| compound | symmetry | case | method | remark | result | measured |
|---|---|---|---|---|---|---|
| FeCoNi | Imm2 | (010) surface, 5.3 Å film | DFT-PBEsol | - | mean distance to the nearest neighbour 2.433 Å; distance between the film's outermost nuclei 3.484 Å; shortest distance between two atoms 2.426 Å | - |
| RuCuAl4 | I422 | - | DFT-PBEsol | - | density of states within about 0.4 eV of the Fermi level 0.488 states/eV per atom | - |
| ScAl5N6 | R3 | neutral N vacancy (site 2 of 4), 24-atom cell, from the pure elements | PET-OMat-S (machine-learned potential) | - | formation energy 4.19 eV | - |
| ordered SrAl0.5Ga0.5Ge | Pmm2 | - | TPSS | doubtful: it includes the strain energy of another functional's geometry | energy of mixing from SrAlGe and SrGaGe in the P-6m2 structure 0.807 meV/atom | - |
| ordered Cd0.5Hg0.5ZnPBr0.75Cl0.25 | Fmm2 | - | DFT (LDA) | doubtful: it includes the strain energy of another functional's geometry | energy of mixing from CdHgZn2P2Br2 and CdHgZn2P2Cl2 in the Pmm2 structure -0.058 meV/atom | - |
| ZrNb3B8 | P6/mmm | - | PET-MAD-S 1.6 (machine-learned potential) | - | formation energy -0.86 eV per atom | - |
| ordered Cd0.25Hg0.75Te | Pmm2 | mercury-site aluminum (site 1 of 4), 1 of 12 replaced | PET-MAD-S 1.6+D3(BJ) (machine-learned potential) | - | substitution energy -0.82 eV | - |
| Sc5N4P | I4/m | (001) surface plane, 7.1 Å thick film | DFT (LDA) | doubtful: it includes the strain energy of another functional's geometry | surface energy 1.04 J/m² | - |
| GeSi3O8 | C2 | B substituting for Si (site 2 of 2), 1 in 6 | DFT-PBE | - | net spin moment of the cell 1 μB; largest spin moment on one atom 0.223 μB | - |
| Hf5Nb3N8 | P2/m | - | DFT-PBE | - | density of states within about 0.4 eV of the Fermi level 0.299 states/eV per atom | - |
| MnS | R-3m | neutral manganese vacancy, 28-atom supercell, Mn-rich conditions | PET-OMat-S (machine-learned potential) | - | formation energy -0.02 eV | - |
| MnRuAs | P-62m | - | DFT-r2SCAN | - | net magnetic moment 1.37 μB per atom | saturation moment per atom 1.32 μB (powder, saturation magnetization) |
| ordered Ge0.375Si0.625 | P3m1 | neutral silicon vacancy (site 3 of 5), 32-atom supercell, Si-rich conditions | revPBE | doubtful: it includes the strain energy of another functional's geometry | formation energy 2.06 eV | - |
| Os | P63/mmc | (10-10) surface plane, 7.1 Å thick film | DFT-PBEsol | - | surface energy 3.81 J/m² | - |
| Ge7C | P3m1 | - | PET-OMat-S (machine-learned potential) | - | volume 20.9 Å³ per atom | - |
| rock-salt ZrN | Fm-3m | nitrogen-site carbon, doped with 12.5% carbon | LAK | - | density of states within about 0.4 eV of the Fermi level 0.303 states/eV per atom | - |